* Ru-Sn compound RuSn2 (space group P4/mmm): r2SCAN bulk modulus B 109 GPa
* C8O4Te2 (space group Pnnm): HSE06+D3 calculated energy gap 1.65 eV
* Y6NbO12 (yttrium niobium oxide) (space group R-3): MACE-MPA-0 (machine-learned potential) E_form -3.49 eV per atom
* 2H-WTe2: rev-vdW-DF2 me* 0.42 mₑ
* orthorhombic PbCsBr3: PBEsol average volume per atom 36.7 Å³/atom [lab value: volume = 39.83 Å³/atom (diffraction)]
* Co-Ni-Rh-Al compound CoNi2Rh3Al6 (space group Pm): r2SCAN+rVV10 (remark: doubtful: it includes the strain energy of another functional's geometry) E_form -0.87 eV per atom
* Na2VS2F (space group C2/m): PBEsol+DMFT maximum long-time d-shell magnetic moment in the paramagnetic phase 1.690 μB, highest instantaneous on-site magnetic moment of the d electrons 2.293 μB, m*/m_band 3.190
* Ca-Li-Ga compound CaLiGa3 (space group I-4m2): rSCAN DOS near EF (about ±0.2 eV) 0.329 states/eV per atom
* Nb-Pt-Co compound Nb2PtCo3 (space group R-3m): r2SCAN average volume per atom 13.4 Å³/atom
* Ta-Mo-Au-Al compound TaMoAuAl5 (space group Pmm2): r2SCAN bulk modulus B 154 GPa
* SnC2N2S2 (space group P-1): HLE16 (remark: doubtful) me* 2.02 mₑ
* Nb-Mn-Ru compound Nb2MnRu3 (space group P4/mmm): r2SCAN (remark: not the ground state) magnetization M 0.75 Bohr magnetons per atom
* SrZn2Sb2 (strontium zinc antimonide) (space group P-3m1): r2SCAN DOS near EF (about ±0.2 eV) 0.022 states/eV per atom
* NaCrHfTe4 (sodium chromium hafnium telluride) (space group Cm), ferromagnetic order: r2SCAN+rVV10 maximum site-projected spin moment 3.292 μB
* Rb3CoH6 (space group Fm-3m): AM05 bulk modulus B 25 GPa
* Sb2Te3 (space group P-3m1), uniaxial strain ∥ [1-100]: +1%: SCAN+rVV10 energy relative to the unstrained structure 0.584 meV/atom, uniaxial normal stress (compression negative) 0.568 GPa